First-principles data

compound, symmetry, case, functional, result, experiment
rock-salt SrTe, Fm-3m, on the r2SCAN+rVV10 structure, QSGW, calculated minimum vertical gap between the valence and conduction bands 4.52 eV, smallest direct gap = 3.6 eV (optical spectroscopy)
B2 ZnTm, -, -, revTPSS, bulk modulus K 72 GPa, bulk modulus = 70.7 GPa (300 K)
marcasite FeTe2, #58, -, r2SCAN-L, V/N 21.4 A^3/atom, volume = 21.44 Å³/atom (diffraction)
CuHg(SeO3)2, P21/c, -, BEEF-vdW, V/N 16.4 A^3/atom, "volume = 14.51 Å³/atom (293 K, diffraction)"